Calculated properties

With r²SCAN, we obtain for zinc telluride (ZnTe) a mean atomic volume of 28.2 Å^3/atom. Experimentally, ZnTe (F-43m) has a volume of 28.22 Å³/atom (diffraction).